DFT results

ScSbS4 in I-4 by r2SCAN+rVV10 → volume 27.8 Å³ per atom
MgSc2O4 in Fd-3m by AFQMC on cohesion (with the RPA's size correction) → cohesive energy by AFQMC 6.542 eV per atom, share of the cohesive energy that comes from correlation 30 %
GeSeS in I212121 by G0W0 from r2SCAN → calculated excess of the least direct gap over the band gap by G0W0, before the exciton 0.14 eV
GaAl4Sb5 in Imm2 by r2SCAN+rVV10 → shear modulus 33 GPa, Young's modulus 82 GPa
beta-tellurium monoiodide by r2SCAN+rVV10 → volume 38.7 Å³ per atom [lab value: volume 37.97 Å³/atom (diffraction)]
AlRu2O6 in P321 by DFT-r2SCAN (remark: the magnetic order is undecided) → net magnetic moment 0.00 μB per atom
As2TeSe2 in P21/c, light: 638, lifetime: 1, gap: HSE06, bands: semilocal by a photovoltaic cell's simulation (drift-diffusion, with HSE06's gap and AMSET on r2SCAN's bands) → cell efficiency under the laser at 638 nm 45.3 %, open-circuit voltage under the laser at 638 nm 1.09 V, short-circuit current per watt under the laser at 638 nm 502 mA/W, fill factor under the laser at 638 nm 82 %
LiBeSb in P63mc by DFT-HSE06 → calculated band gap 1.33 eV
V3B4 in Immm by DFT-r2SCAN → density 5.51 g/cm³, energy above competing phases 6 meV/atom, cohesive energy 6.42 eV/atom, states at Fermi level 0.38 per eV per atom [lab value: density 5.427 g/cm³ (X-ray density)]
CaBeO2 in I-42d by DFT-r2SCAN → shear modulus 56 GPa, Young's modulus 149 GPa
ScIn3S6 in R3 by r2SCAN+rVV10 → shear modulus 30 GPa, Young's modulus 81 GPa
MnSc2Se2S2 in Imma by DFT-r2SCAN → shear modulus 26 GPa, Young's modulus 70 GPa